DFT-PBEsol predicts that ZrVSb (I4/mmm) has a volume of 19.0 Å3/atom.

DFT (r2SCAN) gives Mg2Cu3PtZn6 (Imm2) a volume of 15.1 Å3/atom.

DFT (r2SCAN) gives BaNb2F6 (P-31m) a volume of 15.1 Å3/atom.

DFT-PBEsol predicts that Au2ZnSnSeTe3 (Cm) has a volume of 29.5 Å3/atom.

GFN1-xTB (tight binding) predicts that TiPt2S2Se4 (P3m1) (at 2 GPa) (remark: doubtful: it relaxed to a cell whose proportions differ from the given one's by over 8%) has a volume of 17.7 Å3/atom.

DFT-PBEsol gives Mg2AsSbO6 (R-3) a volume of 11.8 Å3/atom.

MACE-MPA-0 (machine-learned potential) gives Gd2Co5IrPt4 (Immm) a volume of 16.3 Å3/atom.

DFT (LDA) predicts that AgPbTeF (P4/nmm) (under 6 GPa pressure) has a volume of 19.3 Å3/atom.

hybrid DFT (HSE06) gives Cu2ZnSnSe3Te (Cm) (+1.2% biaxial strain in the (001) plane) a volume of 25.0 Å3/atom.

PET-OMAD-S (machine-learned potential) gives Sc2RhZn (Fm-3m) a volume of 16.9 Å3/atom.

CAM-B3LYP gives Mg2C3 (C2/m) a volume of 10.8 Å3/atom.

revTPSS predicts that NiB (P63/mmc) has a volume of 8.3 Å3/atom. As measured, NiB (Cmcm) has a volume of 8.02 Å³/atom (diffraction).

DFT-PBEsol predicts that ZrNbAlC (P-6m2) has a volume of 15.5 Å3/atom.

HISS gives Hf3VP4 (P3m1) (remark: doubtful) a volume of 17.6 Å3/atom.

PET-OMat-S (machine-learned potential) predicts that InGaAsP (P-4m2) (-0.75% uniaxial strain along [001]) has a volume of 25.0 Å3/atom.

SCAN+rVV10 gives Li2ZnGeTe4 (I-4) a volume of 29.3 Å3/atom.

PBE0 gives In6PAs5 (C222) a volume of 27.9 Å3/atom.

r2SCAN+rVV10 predicts that NbMoSeTe3 (P3m1) (+3% biaxial strain in the (0001) plane) has a volume of 26.5 Å3/atom.

DFT (r2SCAN) predicts that NbTa2 (Fd-3m) has a volume of 18.8 Å3/atom.

r2SCAN+D3(BJ) gives HfTi2SSe5 (P3m1) a volume of 22.5 Å3/atom.

PET-MAD-S 1.6 (machine-learned potential) predicts that KScSTe (R3m) has a volume of 27.4 Å3/atom.

DFT (r2SCAN) gives MgLaCu2 (R-3m) a volume of 20.9 Å3/atom.

hybrid DFT (HSE06) predicts that Mn2CoZn (P4mm) (under 10 GPa pressure) (remark: doubtful) has a volume of 13.6 Å3/atom.

HISS predicts that Ag8Al (I4/mmm) (+1.5% biaxial strain in the (110) plane) has a volume of 17.6 Å3/atom.

hybrid DFT (HSE06) gives Cs3Rb3Cl2Br4 (C2) a volume of 44.0 Å3/atom.

DFT (r2SCAN) gives In3Al3Sb2As4 (P3m1) (under 1 GPa pressure) a volume of 27.3 Å3/atom.

DFT (r2SCAN) gives TaCrC (P3m1) (biaxially strained by -0.75% in the (11-20) plane) a volume of 11.7 Å3/atom.

mBEEF gives ordered Cd0.5Zn0.5S0.75Te0.25 (P3m1) a volume of 24.9 Å3/atom.

HSE12s+SOC gives BaPtZnIn (R3m) (uniaxial [0001] strain of +1.5%) a volume of 27.2 Å3/atom.

DFT-PBEsol predicts that TiZn5 (P2/m) has a volume of 14.2 Å3/atom.

DFT (r2SCAN) gives Nb2Fe (I4/mcm) a volume of 15.5 Å3/atom.

MS1 gives Ba2MgS2Br2 (I4/mmm) a volume of 29.8 Å3/atom.